chalcopyrite zinc germanium diarsenide, at 2 GPa by r2SCAN meta-GGA (remark: without LO-TO splitting) -> highest-frequency Γ mode without LO–TO splitting 281 1/cm [experiment: ZnGeAs2 (I-42d) at ambient pressure: highest zone-centre phonon 276 cm⁻¹ (room-temperature micro-Raman)]
tetragonal NiAuSn (space group I4/mmm) by HSE06 hybrid DFT (remark: without LO-TO splitting) -> highest-frequency Γ mode without LO–TO splitting 198 1/cm